Simulation summary

| compound | symmetry | case | experimental value | theory | remark | result |
|---|---|---|---|---|---|---|
| TiPS3 | R-3 | sheet, 2 layers | - | optB86b-vdW | doubtful: it includes the strain energy of another functional's geometry | cleaving energy 0.38 J/m² |
| RuCoZnGe | F-43m | - | - | PBEsol | - | compression modulus 218 GPa |
| Mg3CdH6F2 | Amm2 | - | - | PBEsol | - | harmonic mean of the directional hole effective masses 0.874 m0; energy of mixing ΔE_mix (reference states: Mg₃CdF₈ and Mg₃CdH₈, both in space group Cmmm) -9.741 meV per atom |
| L10 FeNi | P4/mmm | - | Fe0.5Ni0.5 (alloy, Fm-3m): saturation moment per atom 1.65 μB (magnetisation) | AM05 | - | net magnetization 1.58 μB per atom |
| (110)-oriented bcc indium surface | - | film 10.8 angstroms in thickness | In (I4/mmm): mean surface energy 0.63 J/m² (generally measured just below the melting point) | PBE | - | surface energy 0.29 J/m² |
| MgZn3O4 | Pmm2 | neutral O vacancy (next to 1 Mg and 3 Zn), under -1% of biaxial strain in the (001) plane, 32-atom cell, from the pure elements | - | LDA | doubtful: it includes the strain energy of another functional's geometry | E_form 5.05 eV |
| Al₃PAs₂ | No. 156 | neutral P-on-As antisite (P_{As}) (site 1 of 2), 54-atom supercell, referenced to the pure elements | - | PET-OMat-S (machine-learned potential) | - | E_form -0.29 eV |
| GeSc₂Sb₂Te₇ | No. 156 | substitutional I impurity at the Te site (I_{Te}) (site 3 of 7), 1/21 substitution | - | PET-OMAD-S (machine-learned potential) | doubtful: it includes the strain energy of another functional's geometry | substitution energy E_sub -0.60 eV |
| TiSnS₄ | No. 164 | substitutional Cl impurity at the S site (Cl_{S}) (next to 3 Ti), 1/16 substitution | - | PBE0 | - | calculated largest energy gap near the Fermi level 0.997 eV; calculated gap between the highest occupied and lowest unoccupied levels 0.000 eV |
| FeTeSe | No. 31 | - | - | r²SCAN | - | formation enthalpy -0.16 eV/atom |
| Al₅P₂As₃ | No. 8 | neutral vacant As site (Va_{As}) (site 1 of 3), 30-atom supercell, referenced to the pure elements | - | SevenNet-l3i5 (machine-learned potential) | - | E_form 3.69 eV |
| Zr₂TiSSe₅ | No. 8 | free-standing 2D crystal, layer count 1 | - | PBE+D3(BJ) | - | ionization energy 5.37 eV |
| (100)-oriented FeB-type hafnium monosilicide surface | - | film 6.8 angstroms in thickness | - | LDA | - | mean NN distance 2.505 Å; slab thickness d between the centres of the outermost atoms 5.167 Å; minimum distance between any two atoms 2.399 Å |
| (110)-oriented β-gallium(III) nitride surface | - | film 11.1 angstroms in thickness | GaN (wurtzite, P63mc): electron affinity 4.1 eV (298 K) | PBEsol+D3(BJ) | - | conduction band minimum below the vacuum level 4.20 eV |
| (100)-oriented Cu₃In₂AlO₆ surface | No. 12 | film 14.1 angstroms in thickness | - | PBEsol | - | mean NN distance 1.870 Å; slab thickness d between the centres of the outermost atoms 13.49 Å; minimum distance between any two atoms 1.784 Å |
| Zn₅HgSe₂Te₄ | No. 156 | substitutional Sb impurity at the Te site (Sb_{Te}) (site 3 of 4), 8.33% Sb doping | - | PBE | - | length of lattice vector a 4.277 Å; cell length c 21.46 Å; mean distance between the dopant and its 4 nearest neighbours 2.612 Å; volume change per atom -0.648 % |
| WSeTe | - | neutral vacant Te site (Va_{Te}) in a sheet, 36-atom host supercell | - | PBE | doubtful | ionization energy 5.29 eV |
| (101̄0)-oriented BaTl₂ surface | No. 194 | film 9.1 angstroms in thickness | - | vdW-DF-C09 | - | work function φ 3.74 eV |
| La4Ti3O12 | R-3 | Hf substituting for La (6-fold site), 1 in 8 | - | PBE | - | length of lattice vector a 5.562 Å; cell length c 26.34 Å; mean distance between the dopant and its 6 nearest neighbours 2.138 Å; volume change per atom -1.387 % |
| Sb₂S₂BrI | No. 31 | free-standing 2D crystal, layer count 1 | - | PBE+D3(BJ) | - | ionization energy 5.64 eV |
| Li₂NaHg | No. 225 | - | - | AM05 | - | electronic density of states near the Fermi level (within about 0.4 eV) 0.452 states/eV per atom |
| ZrSn2S6 | C2/m | sheet, 2 layers | - | PBE+D3(BJ) | - | cleaving energy 0.35 J/m² |
| 4H hexagonal elemental silver | - | - | volume 18.04 Å³/atom (diffraction) | PBE | - | mean atomic volume 18.1 Å^3/atom |
| PbBi | - | (110) slab, slab thickness ca. 12 Å, Miller indices {100} referred to the underlying cubic lattice | - | PBEsol | - | work function φ 3.88 eV |